Computed values

GeSi3 [P3m1, No. 156] by PBE -> average electron effective mass 0.28 m_0
La2TaNbO8 [P2], -1% uniaxial strain along [001] by PBEsol -> d_max from Nb to its first coordination shell 2.222 Å, average lateral strain 0.354 %
Pt2GeSi [Pmc21] by PET-MAD-S 1.6 (machine-learned potential) -> formation energy from the elements -0.6 eV/atom
cubic SRO [Pm-3m, No. 221] by PBEsol -> electronic DOS in a window of about ±0.2 eV centered on the Fermi energy 0.567 states/eV per atom, near-EF spin polarization 7.15 %, largest on-site spin moment 0.796 μB [experiment: SrRuO3 (Pnma): ordered moment = 1.4 μB (for Ru, neutron powder diffraction)]